Calculations on V2TaMoS8 (P-6m2) (+1.5% equibiaxial strain in (0001)) with PBE+D3(BJ) yield a net spin moment of 0.16 μB per atom.
With DFT-LDA, we obtain for SnPbSi2Ge4 (I-4) (+2% equibiaxial strain in (001)) an atomic volume of 24.5 Å³/atom.
Calculations on magnesium metastannate (MgSnO3) (R-3) (R-3 ordering, 62% unlike pairs) with GGA-PBEsol yield a formation energy from the elements of -2.10 eV per atom.
Calculations on La2ScAlO6 (P4/mmm) with rev-vdW-DF2 yield an effective mass of electrons of 0.63 mₑ.
With MACE-MPA-0 (machine-learned potential), we obtain for MgLa4P4O (P-43m) a formation energy from the elements of -1.57 eV per atom.
With PET-OMAD-S (machine-learned potential), we obtain for TiNbAlC (P-6m2) a K0 of 146 GPa. In the lab, TiNbAlC (alloy, P63/mmc) shows a bulk modulus of 183 GPa (synchrotron XRD in diamond anvil cell).
Calculations on Al2Pd3 (Fmmm) with GGA-PBE (remark: doubtful: it relaxed to a cell whose proportions differ from the given one's by over 8%) yield a formation energy from the elements of -0.82 eV per atom.
With PBE+D3(BJ), we obtain for VMoS2Te2 (P-6m2) an atomic volume of 19.6 Å³/atom.
Calculations on Ba3O2Se (P-3m1) with GGA-PBEsol yield a reciprocal of the direction-averaged inverse hole effective mass of 0.694 mₑ, a G_VRH of 29.44 GPa, a VRH-averaged elastic modulus E of 75.79 GPa, an elastic stiffness constant C11 of 92.11 GPa and an elastic stiffness constant C12 of 44.41 GPa.
With HSE03, we obtain for YSc4GaN6 (P4mm) a theoretical energy band gap of 0.80 eV.
With HSE, we obtain for Ti3SnS8 (P-4m2) a theoretical lowest direct bandgap of 0.339 eV.
Calculations on LiZnC12 (P6/mmm) with GGA-PBE (remark: without LO-TO splitting) yield a highest phonon wavenumber at q = 0 (without LO–TO splitting) of 1387 cm^-1.
Calculations on Sc2Ge2Te5 (P-3m1) with GW (G0W0 from PBEsol) yield a theoretical energy band gap of 1.00 eV.
With MACE-MPA-0+D3(BJ) (machine-learned potential), we obtain for BaAl2ZrO6 (R32) a wavenumber of the lowest-lying optical phonon at the Brillouin zone centre (negative if imaginary) of -252.5 cm^-1.
With DFT-LDA, we obtain for PbSiGe2 (P-4m2) a formation energy from the elements of 0.21 eV per atom.
With PET-OMat-S (machine-learned potential), we obtain for GaBP2 (P3m1) a formation energy from the elements of -0.14 eV per atom.
With HSE06@PBE, we obtain for silver indium molybdate (AgInMo2O8) (I-4) (external pressure of 5 GPa) a theoretical lowest direct bandgap of 2.505 eV.
With GGA-PBE, we obtain for NbWGeSi3 (Cm) a formation energy from the elements of -0.32 eV per atom.
With PET-OMAD-S (machine-learned potential), we obtain for Pb3C2Ge (P3m1) a wavenumber of the lowest-lying optical phonon at the Brillouin zone centre (negative if imaginary) of 21.08 cm^-1.
Calculations on cobalt(III) fluoride (CoF3) (R-3c) with GGA-PBEsol yield a net spin moment of 0.73 μB per atom.
Calculations on LuRuB (P-62m) (+2% biaxial strain in the (0001) plane) with r²SCAN yield a theoretical energy band gap of 0.00 eV.
Calculations on CoZn5O6 (P3m1) (-1% equibiaxial strain in (0001)) with GGA-PBE yield a largest single-site spin moment (m_max) of 2.635 Bohr magnetons.
Calculations on a 2D form of cobalt dichloride (CoCl2) (in-plane uniaxial ε = +1%, ⊥ shortest lattice translation) with GGA-PBE yield an ionization potential (IP) of 6.29 eV.
Calculations on a 2D form of vanadium(III) oxide bromide (VOBr) (uniaxially strained by +1% along a shortest lattice vector) with GGA-PBEsol yield a net spin moment of 0.67 μB per atom.